First-principles data

crystal	symmetry	system	method	remark	result	observed
beta-Fe2PO5	I41/amd	-	SCAN+rVV10	not the ground state	density of states within about 0.4 eV of the Fermi level 0.150 states/eV per atom; spin polarisation near the Fermi level -99.83 %; largest spin moment on one atom 3.973 μB	Fe2PO5 (Pnma): ordered moment = 4.22 μB (for Fe, the larger of two iron sites, at 12.1 K)
C14H18Ag2Cl4As2	C2/m	-	HSE06+D3(BJ)	-	density of states within about 0.4 eV of the Fermi level 0.041 states/eV per atom	-
Ir2CoPdSi2	P3m1	-1% equibiaxial strain in (0001)	DFT (PBEsol)	-	density of states within about 0.4 eV of the Fermi level 0.641 states/eV per atom; spin polarisation near the Fermi level -25.77 %; largest spin moment on one atom 1.115 μB; energy relative to the unstrained cell 3.353 meV/atom; mean in-plane stress, positive in tension -4.119 GPa	-
Cd3Sn3Se5Te	C2/m	-	vdW-DF3-opt2	-	density of states within about 0.4 eV of the Fermi level 0.203 states/eV per atom	-
Zr2MnS4	Fd-3m	opposite spins on successive (001) layers	DFT (PBEsol)	-	density of states within about 0.4 eV of the Fermi level 0.525 states/eV per atom; largest spin moment on one atom 3.556 μB; energy relative to the ferromagnetic start 18.96 meV per Mn atom	-
PtFe15	Pm-3m	uniaxial [001] strain of -0.5%	DFT (r2SCAN)	-	density of states within about 0.4 eV of the Fermi level 0.607 states/eV per atom; spin polarisation near the Fermi level -42.38 %; largest spin moment on one atom 2.699 μB	-
Mg3HfTi2Pt6	Cmmm	-	r2SCAN+rVV10	-	density of states within about 0.4 eV of the Fermi level 0.397 states/eV per atom; spin polarisation near the Fermi level 18.72 %; largest spin moment on one atom 0.640 μB	-
Hf3Zr6Ti3Fe2Se4	P31m	at 3 GPa	DFT (r2SCAN)	-	density of states within about 0.4 eV of the Fermi level 0.708 states/eV per atom	-
NpSn3	P4/mmm	+1.5% biaxial strain in the (100) plane	HISS	-	density of states within about 0.4 eV of the Fermi level 0.394 states/eV per atom; largest spin moment on one atom 3.875 μB	unstrained NpSn3 (AuCu3 type, Pm-3m): ordered moment = 0.3 μB (for Np, Mössbauer resonance)
Nb4Rh4As3P	Pm	-	DFT (PBEsol)	-	density of states within about 0.4 eV of the Fermi level 0.668 states/eV per atom	-
Ag2Sn2Te3	P21/c	-	BEEF-vdW	-	density of states within about 0.4 eV of the Fermi level 0.259 states/eV per atom	-
Ca2Y3TiO8	Cm	-	DFT (r2SCAN)	-	density of states within about 0.4 eV of the Fermi level 0.124 states/eV per atom	-